First-principles data

As measured, BaO (Fm-3m) has a C44 of 34 GPa (NaCl structure). Calculations on rock-salt BaO with GGA-PBEsol yield an elastic constant C33 of 136 GPa, an elastic constant C44 of 34.3 GPa and an elastic constant C66 of 34.3 GPa.
With PBE+D3, we obtain for stibnite Sb2S3 (space group Pnma) an elastic constant C33 of 61.5 GPa, an elastic constant C44 of 34.6 GPa and an elastic constant C66 of 9.9 GPa.
Calculations on orthorhombic OsB₂ (space group Pmmn) with optB88-vdW yield an elastic constant C33 of 723 GPa, an elastic constant C44 of 180 GPa and an elastic constant C66 of 186 GPa.
Experimentally, Cs2AgBiCl6 (Fm-3m) has a C44 of 8.6 GPa (give or take 1, at 293 K, by Brillouin light scattering, on a single crystal). Calculations on Cs₂AgBiCl₆ double perovskite (space group Fm-3m) with BLYP yield an elastic constant C33 of 24.9 GPa, an elastic constant C44 of 6.9 GPa and an elastic constant C66 of 6.9 GPa.